LaAuNiZn [R3m] by r2SCAN → formation energy from the elements -0.50 eV/atom
Ag2PbS2Se2Si [C2, monoclinic] by PBEsol (remark: without LO-TO splitting) → highest optical phonon frequency at Γ 497 cm^-1
SnSi$_2$O$_6$ [Ima2] by r2SCAN (remark: doubtful: the cell and its end members may not have kept one structure) → excess enthalpy over a mechanical mixture of Ibam SiO$_2$ and Ibam SnO$_2$ 45.20 meV atom⁻¹
LaBi$_2$O$_4$Br [P4/mmm], uniaxial strain ε = +0.8% along [100] by WC → calculated E$_g$ 0.86 eV
ordered Cd$_{0.25}$Zn$_{0.75}$Se [P$\bar{4}$m2] by HSE12+SOC → V/N 24.4 Å^3/atom
K$_2$SrCdCl$_6$ [Fm$\bar{3}$m] by r2SCAN → frequency of the lowest Γ-point optical mode (negative values denote imaginary frequencies) -67.71 cm^-1, average high-frequency dielectric constant 2.550, directionally averaged long-wavelength refractive index 1.597, birefringence (n$_e$ − n$_o$) 0.000
TaNbW$_2$Mo$_8$ [P$\bar{1}$] by MACE-MPA-0 (machine-learned potential) → V/N 16.1 Å^3/atom
YSeCl [F-43m] by SevenNet-0+D3(BJ) (machine-learned potential) → formation energy from the elements -2.10 eV/atom
SrCuSn [P4/nmm] by HSE06 (remark: without LO-TO splitting) → highest optical phonon frequency at Γ 161 cm^-1
ordered CdSe$_{0.5}$Te$_{0.5}$ [P3m1] by r²SCAN+SOC → formation energy from the elements -0.64 eV/atom
Cs$_2$KRhCl$_6$ [Fm$\bar{3}$m] by PBEsol → low-frequency dielectric constant 7.5
silver orthothiophosphate [Pmn2$_1$], biaxially strained by +1% in the (001) plane by r²SCAN+D3(BJ)-ATM → V/N 21.2 Å^3/atom [measured: unstrained Ag3PS4 (Pmn21): volume = 21.32 Å³/atom (diffraction)]
Ca$_2$Ge$_2$TeSe$_3$ [Pm] by rev-vdW-DF2 → CBM effective mass 0.21 m0
Ta3GaC2 [P63/mmc] by PET-OMAD-S (machine-learned potential) → bulk modulus 213 GPa
Pt$_2$CoAl$_3$ [P4/mmm], uniaxial strain ε = +0.75% along [110] by HISS → calculated E$_g$ 0.00 eV
Au$_5$Ge [C2/m] by r2SCAN → DOS near E$_F$ (about ±0.2 eV) 0.319 states/eV per atom
GeSi$_5$C$_5$Sn [P3m1], biaxially strained by +0.8% in the (0001) plane by PBEsol → frequency of the lowest Γ-point optical mode (negative values denote imaginary frequencies) 67.19 cm^-1
Ga$_4$PAs$_2$Sb [I$\bar{4}$], uniaxial strain ε = -2% along [110] by GFN1-xTB (tight binding) → frequency of the lowest Γ-point optical mode (negative values denote imaginary frequencies) 53.43 cm^-1
ScZrW4 [F-43m], -1.5% biaxial strain in the (111) plane by PET-OMAD-S (machine-learned potential) → V/N 17.8 Å^3/atom
GaB$_2$NP$_2$ [P3m1] by PBEsol (remark: doubtful) → mean κ$_{lat}$ (T = 300 K) 122.8 W/m·K, lattice thermal conductivity κ$_L$ along c at 300 K 72.89 W/m·K, directionally averaged lattice thermal conductivity at 300 K without isotope scattering 133.3 W/m·K
MnCuGa [P6$_3$/mmc] by PBEsol → bulk modulus 136 GPa
B$_4$As$_3$N [P$\bar{4}$3m] by HSE06 → density ρ 5.146 g/cm³, ⟨d$_{NN}$⟩ 1.835 Å, lattice parameter a 4.498 Å, mean interatomic distance between nitrogen and its 4 nearest neighbouring atoms 1.714 Å, mean interatomic distance between arsenic and its 4 nearest neighbouring atoms 2.037 Å
CsNO3 [Pmmn], +2% biaxial strain in the (100) plane, other dimensions held by HSE06 → calculated E$_g$ 5.22 eV
ordered Ba$_{0.375}$Sr$_{0.625}$Sn$_2$ [Pm] by HSE03 → V/N 34.9 Å^3/atom